MnFePtNi in P4mm, P = 12 GPa
functional: LDA
remark: not the ground state; doubtful: the cell's symmetry or starting geometry may have kept it from a lower structure
net magnetic moment μ: 1.2 μ_B/atom

MnRu4Pb3 in I4/mmm, +0.8% (001) biaxial strain
functional: HSE06
net magnetic moment μ: 0.0 μ_B/atom

MnGa2Se4 in I-4, +0.5% uniaxial strain along [001]
functional: LDA
net magnetic moment μ: 0.7 μ_B/atom

WRu2Co in R-3m
functional: PBEsol
net magnetic moment μ: 0.5 μ_B/atom

PtFePdNi in P2/m
functional: PBEsol
net magnetic moment μ: 1.1 μ_B/atom

KU2Se6 in Immm
functional: r2SCAN
net magnetic moment μ: 0.5 μ_B/atom

Fe3Co3Ni4 in P3m1
functional: vdW-DF2
net magnetic moment μ: 1.4 μ_B/atom
expt.: Fe3Co3Ni4 (alloy, Fm-3m): saturation moment per atom = 1.459 μB (saturation magnetisation from 60-300 K extrapolated to 0 K)

MnTe in F-43m, +1.5% biaxial strain in the (111) plane
functional: WC
net magnetic moment μ: 2.4 μ_B/atom